Computed values

In2CaGe2 in I4/mmm / DFT (r2SCAN) / V/N: 24.6 Å³ per atom
A-type Pr2O3 in P-3m1 / DFT (r2SCAN) / V/N: 15.9 Å³ per atom [expt.: Pr2O3 (P321): volume 15.40 Å³/atom (diffraction)]